DFT-PBE predicts that TaCrN2 [P4/mmm] (FM ordering) has a D(E) averaged from about 0.4 eV below to about 0.4 eV above E_F of 0.439 states/eV per atom, a spin polarization near the Fermi level of 4.56 % and a maximum atom-resolved spin moment of 2.502 Bohr magnetons. DFT-PBEsol gives FeAgLiTe2 [C2/m] (at 6 GPa) (remark: not the ground state) a D(E) averaged from about 0.2 eV below to about 0.2 eV above E_F of 0.892 states/eV per atom, a spin polarization near the Fermi level of -63.83 % and a maximum atom-resolved spin moment of 2.687 Bohr magnetons. DFT (r2SCAN) predicts that WHfO4 [Cmmm] (ε_biax = -0.5% in the (001) plane) has a cell length a of 6.733 angstrom, a lattice parameter b of 6.893 angstrom, a c-axis length of 3.077 angstrom, a volumetric mass density of 9.915 g/cm³, an average nearest-neighbor distance of 2.024 angstrom and a minimum first-shell distance around W of 1.992 angstrom. DFT-PBE predicts that Ru3Hf3As2P [P-6] (ε_biax = -1.5% in the (11-20) plane) has a D(E) averaged from about 0.2 eV below to about 0.2 eV above E_F of 0.552 states/eV per atom. DFT-PBE gives MnNaAs [P4/nmm] a magnetic moment of 0.00 Bohr magnetons per atom. Stillinger-Weber (force field) gives Zn2SSe [P-4m2] an energy relative to the P3m1 phase of -0.43 meV per atom. mBJ predicts that silicon dioxide (SiO2) [Pna21] has a calculated min. direct gap of 8.733 eV. In experiments on SiO2 (P42/mnm), the optical gap is 8.75 eV (single crystal, 290 K, optical absorption threshold). PET-OMat-S (machine-learned potential) gives sodium chromite (NaCrO2) [C2/m] (remark: doubtful) a K_0 of 121 GPa. DFT-PBEsol gives TiTaC2 [R-3m] (+3% biaxial strain in the (0001) plane) a relative change in the (0001) interplanar spacing of -1.798 %. DFT (LDA) gives Tl2ClI [Amm2] (-4.5% uniaxial strain along [100]) (remark: doubtful) a direction-averaged hole mass m_h (harmonic mean) of 0.297 m_e. DFT (LDA) predicts that GaIn3Se3S [P3m1] (-4.5% biaxial (0001) strain at constant perpendicular cell length) has a ΔE vs. the undeformed cell of 38.29 meV per atom and an average in-plane normal stress (+ tensile, − compressive) of -5.696 GPa. PBE+D3(BJ) predicts that SnSSe [P-3m1] (+1.5% biaxial (0001) strain at constant perpendicular cell length) (remark: without LO-TO splitting) has a highest optical phonon frequency at Γ of 310 1/cm.